LiMg3NbO6 [C2] by r²SCAN+rVV10 => atomic volume 10.1 Å^3/atom
NbAs2 [C2/m] by r²SCAN+rVV10 => atomic volume 18.0 Å^3/atom [experimental value: volume = 18.01 Å³/atom (295 K, diffraction)]
B2 CsCl by r²SCAN+rVV10 => atomic volume 34.1 Å^3/atom [experimental value: volume = 35.04 Å³/atom (diffraction)]
RbAu2Ge2 [Cmcm] by DFT (PBE) => atomic volume 27.9 Å^3/atom
Ca2SmRu2 [C2/m] by DFT (r2SCAN) => atomic volume 26.2 Å^3/atom
NiGa2 [P4/mmm] by DFT (r2SCAN) => atomic volume 14.9 Å^3/atom
K2NiF4-type Ba2RuO4 by r²SCAN+rVV10 => atomic volume 15.1 Å^3/atom
CaFeIrSi2 [I-4m2], no spin by DFT (r2SCAN) => atomic volume 16.0 Å^3/atom
tetragonal perovskite PbTiO3 by r²SCAN+rVV10 => atomic volume 12.7 Å^3/atom [experimental value: volume = 12.67 Å³/atom (158 K, diffraction)]
Y2CF2 [P-3m1] by DFT (r2SCAN) => atomic volume 14.7 Å^3/atom
Cs2Ag3TeBr3 [Pmm2] by r²SCAN+rVV10 => atomic volume 32.7 Å^3/atom
layered LiRhO2 by DFT (r2SCAN) => atomic volume 9.4 Å^3/atom